Computed values

## Au3Ag2 [P4/m]
GGA-PBEsol results
volume: 16.8 Å³ per atom

## TiNbO4 [I41md]
r²SCAN results
volume: 11.2 Å³ per atom

## FeRh3Al2 [P4/mmm]
MACE-MPA-0 (machine-learned potential) results
volume: 13.6 Å³ per atom

## BaSrLa2CoTe2O12 [R3]
GGA-PBEsol results
volume: 13.2 Å³ per atom

## Ta3TiV6W2 [R3m]
HSE12s results
volume: 15.2 Å³ per atom

## SrMg2Sb2O8 [P-3]
MS2 results
volume: 17.3 Å³ per atom

## In3Al2PSb4 [Cm]
MACE-MPA-0 (machine-learned potential) results
volume: 30.9 Å³ per atom

## AgInSe2 [P21]
GGA-PBEsol results
volume: 27.4 Å³ per atom
lab value: AgInSe2 (I-42d): volume 27.00 Å³/atom (diffraction)